We ran DFT (PBEsol) on Hf2NiCu [Amm2] (-0.5% equibiaxial strain in (001)) and found that its density of states within about 0.2 eV of the Fermi level is 0.972 states/eV per atom, its mean Fermi velocity is 2.193 10⁵ m/s and its energy relative to the unstrained cell is 0.743 meV/atom.
We ran DFT (PBEsol) on lithium calcium silicate (Li2CaSiO4) [I-42m] and found that its lattice constant a is 5.024 Å, its lattice constant c is 6.441 Å, its density is 2.983 g/cm³, its mean distance to the nearest neighbour is 1.814 Å, its shortest distance from O to its first shell of neighbours is 1.648 Å and its longest distance from O to its first shell of neighbours is 1.648 Å. Measurements on it find a = 5.047, c = 6.486 Å (diffraction).
We ran PBE+D4 on AlB3N4 [Imm2] (P = 4 GPa) and found that its mean electron mass is 0.49 m_e.
We ran SevenNet-l3i5 (machine-learned potential) on YAlSi2O7 [C2] and found that its shear modulus (Hill average) is 69.52 GPa, its Young's modulus (Hill average) is 181.2 GPa, its Poisson's ratio (Hill average) is 0.303, its longitudinal speed of sound in a polycrystal is 8.041 km/s, its transverse speed of sound in a polycrystal is 4.273 km/s and its elastic Debye temperature is 634.2 K.
We ran DFT (PBEsol) on ZrPtSi [F-43m] and found that its calculated smallest direct gap is 1.867 eV.
We ran DFT (PBEsol) on TiVO4 [Cmmm] and found that its density of states within about 0.2 eV of the Fermi level is 0.468 states/eV per atom, its spin polarisation near the Fermi level is 98.19 % and its largest spin moment on one atom is 0.909 μB.
We ran DFT (LDA) on KSbO2S [P4mm] (remark: doubtful) and found that its density of states within about 0.2 eV of the Fermi level is 0.318 states/eV per atom.
When B2NP [Cmm2] is calculated with PBE+D3, the hole mass (harmonic mean over directions) is 0.467 m_e.